Simulation summary

Crystal; Space group; Case; Theory; Remark; Result; measured
Ti3MoSi4; Pmmm; -3% biaxial strain in the (001) plane; HSE06; -; density of states within about 0.2 eV of the Fermi energy 0.364 states/eV per atom; -
TiMoN2; P-3m1, No. 164; -; PBEsol; -; density of states within about 0.2 eV of the Fermi energy 0.280 states/eV per atom; -
HfMnC; P-62m, No. 189; -; PBEsol; -; density of states within about 0.2 eV of the Fermi energy 0.521 states/eV per atom; -
Fe4CoAl2; R-3m, No. 166; at 2 GPa; LDA; -; "density of states within about 0.2 eV of the Fermi energy 0.795 states/eV per atom; spin polarization P close to the Fermi level 45.00 %; highest spin moment of any atom 1.982 μB"; -
Zr3S2Se2Te2; P-3m1; -2% biaxial strain in the (0001) plane; LDA; -; density of states within about 0.2 eV of the Fermi energy 0.255 states/eV per atom; -
Pd8Al; I4/mmm, No. 139; at 3 GPa; mBEEF; -; density of states within about 0.2 eV of the Fermi energy 0.992 states/eV per atom; -
ZrFe2Sb; P63/mmc; -; AM05; not the ground state; "density of states within about 0.2 eV of the Fermi energy 0.892 states/eV per atom; spin polarization P close to the Fermi level -24.33 %; highest spin moment of any atom 1.233 μB"; -
Sc3Ag2; I4/mmm; -; HISS; -; density of states within about 0.2 eV of the Fermi energy 0.551 states/eV per atom; -
A15 Ti3Ir; -; +1% uniaxial strain along [001]; BLYP; -; density of states within about 0.2 eV of the Fermi energy 1.444 states/eV per atom; -
CoPd; P4/nmm, No. 129; -; r2SCAN; -; "density of states within about 0.2 eV of the Fermi energy 0.910 states/eV per atom; Fermi-surface average of v_F 3.461 10⁵ m/s; spin polarization P close to the Fermi level -71.67 %; highest spin moment of any atom 2.134 μB; atomic orbital magnetic moment (most magnetic element) 0.089 μB"; CoPd (phase not stated): ordered moment = 1.97 μB (for Co, neutron diffraction)
Mn3Ge; Pm-3m, No. 221; +3% uniaxial strain along [001]; TM; -; "density of states within about 0.2 eV of the Fermi energy 1.020 states/eV per atom; Fermi-surface average of v_F 2.067 10⁵ m/s; spin polarization P close to the Fermi level 38.77 %; highest spin moment of any atom 1.891 μB"; Mn3Ge (P63/mmc): ordered moment = 2.5 μB (for Mn, roughly, at 100 K, by neutron diffraction, on a powder)
GeSe2; R-3m, No. 166; on the lattice of HfSe2; r2SCAN+D3(BJ); -; "density of states within about 0.2 eV of the Fermi energy 0.249 states/eV per atom; Fermi-surface average of v_F 2.360 10⁵ m/s"; -